Q: What does PBEsol give for a tantalum dopant on a niobium site in Ti2Nb2CN3 (No. 139) (site fraction 1/8)?
A: The density of states within about 0.4 eV of the Fermi level is 0.430 states/eV per atom.

Q: What does r2SCAN give for the (001) face of monoclinic hafnium oxide (film thickness 13.1 Å)?
A: The mean distance to the nearest neighbour is 2.021 Å, the distance between the film's outermost nuclei is 12.60 Å and the shortest distance between two atoms is 1.952 Å.

Q: What does PBEsol give for neutral antisite carbon on the aluminum sublattice (next to 6 Al and 6 Ti) in TiNbAlC (No. 187) (+0.5% biaxial (0001) strain, 32-atom supercell, elemental reference states)?
A: The defect formation energy is 3.5 eV.

Q: What does PW91 give for A15 triniobium aluminide?
A: The volume is 18 Å³/atom.

Task: estimate the r2SCAN result for BIn3Sb2As2 (Amm2).
Answer: volume 27 Å³/atom

Task: estimate the HSE06 result for the (110) surface of Al3PN2 (Cmc21) (15.1 Å film).
Answer: ionization energy 6.3 eV

Task: estimate the rev-vdW-DF2 result for an atomically thin sheet of PbHgSe2 (No. 160) (1-layer slab).
Answer: energy of formation -0.1 eV/atom

Task: estimate the r2SCAN+D3(BJ) result for the (010) face of HfTaNbC3 (No. 44) (film thickness 11.2 Å).
Answer: surface energy 2.1 J/m2

Q: What does PBE+D3 give for In5GaAsSb5 (No. 8)?
A: The volume is 34 Å³/atom.

Q: What does PBE give for the (110) face of TiVGe4 (No. 22) (film thickness 6.5 Å)?
A: The surface energy is 1.1 J/m2.

Q: What does PBE give for the (100) surface of HfTiO4 (P-421m) (4.8 Å film)?
A: The ionization energy is 7.8 eV.

Task: estimate the PBE result for TaNbP2 (No. 8).
Answer: lattice constant a 11.90 Å, lattice constant b 3.336 Å and lattice constant c 6.690 Å

Q: What does r2SCAN give for Cd substituting for Ag in LaAg2 (Imma) (1 in 16)?
A: The density of states within about 0.4 eV of the Fermi level is 0.754 states/eV per atom.

Q: What does PBEsol give for the (10-10) face of zinc oxide (film thickness 11.2 Å)?
A: The mean distance to the nearest neighbour is 1.917 Å, the distance between the film's outermost nuclei is 9.350 Å and the shortest distance between two atoms is 1.843 Å.

Q: What does PBEsol give for a neutral Nb vacancy in ilmenite-type LiNbO3 (R-3) (40-atom cell, from the pure elements)?
A: The defect formation energy is 16.6 eV.

Q: What does PET-OMAD-S (machine-learned potential) give for V2WTa3C6 (No. 174)?
A: The bulk modulus is 271 GPa.

Task: estimate the PBE result for SiGe (No. 8).
Answer: shortest distance between two atoms other than H 2.369 Å

Q: What does LDA give for In2GaP3 (Imm2)?
A: The volume is 23 Å³/atom.

Task: estimate the PBEsol result for a gallium dopant on a germanium site (next to 1 Ge and 3 Sn) in Ge3Sn (No. 156) (site fraction 1/27).
Answer: density of states within about 0.4 eV of the Fermi level 0.135 states/eV per atom

Task: estimate the PBEsol result for a neutral sulfur monovacancy in B2CS (No. 160) (28-atom supercell, referenced to the pure elements).
Answer: defect formation energy 2.5 eV

Q: What does LDA give for a neutral gallium monovacancy (site 2 of 2) in InAlGa2O6 (No. 8) (30-atom supercell)?
A: The net spin moment of the cell is 3 μB and the largest spin moment on one atom is 0.617 μB.

Task: estimate the PBEsol result for the (010) face of CoCuSi2 (No. 26) (film thickness 16.9 Å).
Answer: density of states within about 0.2 eV of the Fermi level 0.408 states/eV per atom

Q: What does r2SCAN give for rock-salt niobium carbide (No. 225)?
A: The bulk modulus is 313 GPa.
Experiment gives it a bulk modulus of 281 GPa (powder, synchrotron X-ray diffraction in a diamond anvil cell to 38 GPa).

Q: What does PBEsol give for a neutral aluminum monovacancy in In2GaAlO6 (No. 146) (40-atom supercell)?
A: The net spin moment of the cell is 3 μB and the largest spin moment on one atom is 0.283 μB.